[r²SCAN] BePb2SnTe4 (P2/m): formation energy = -0.2 eV/atom
[r²SCAN] Sr5BiPO2 (Cm), in the Ba5BiPO2 lattice: median energy of the optical transitions = 3.389 eV
[rev-vdW-DF2] Si (Pm-3m), started as Pm-3m: volume = 16 Å³/atom [expt.: Si (Fd-3m): volume = 20.02 Å³/atom (298 K, diffraction)]
[MACE-MPA-0 (machine-learned potential)] ordered Sc2P0.5As0.5Bi (P2/m), -3% isotropic strain within the (010) plane: volume = 22 Å³/atom
[SevenNet-l3i5+D3(BJ) (machine-learned potential)] GaB4As3PSb (P1), +2% biaxial strain in (100), no Poisson relaxation: energy relative to the unstrained cell = 10.56 meV/atom, mean in-plane stress, positive in tension = 5.290 GPa
[BEEF-vdW] Mg2Ga2S5 (P-3m1), +2% isotropic strain within the (0001) plane: energy relative to the unstrained cell = 6.561 meV/atom, mean in-plane stress, positive in tension = 2.525 GPa
[PET-OMat-S (machine-learned potential)] Ag2Cu2CrTe4 (C2/m) (remark: without LO-TO splitting): highest zone-center phonon = 190 cm-1
[r²SCAN] Ga2Al2NP3 (P3m1): formation energy = -0.6 eV/atom
[r²SCAN] La2C2P4ClF (Pm) (remark: doubtful: the gap is so narrow that the bands may be inverted): electron effective mass = 0.61 m_e
[HSE06] NaAgI6 (P-1) (remark: doubtful): hole mass (harmonic mean over directions) = 0.944 m_e
[r2SCAN+D3(BJ)] C2CuN2Se2 (C2/m): density = 3.669 g/cm³, mean distance to the nearest neighbour = 1.537 Å, lattice constant a = 12.14 Å, lattice constant b = 3.534 Å, lattice constant c = 5.797 Å, β of the conventional cell = 95.70 °
[HSE06+D3] C6Al2Cl10N2S4 (P-1): calculated smallest direct gap = 1.514 eV, hole mass (harmonic mean over directions) = 3.494 m_e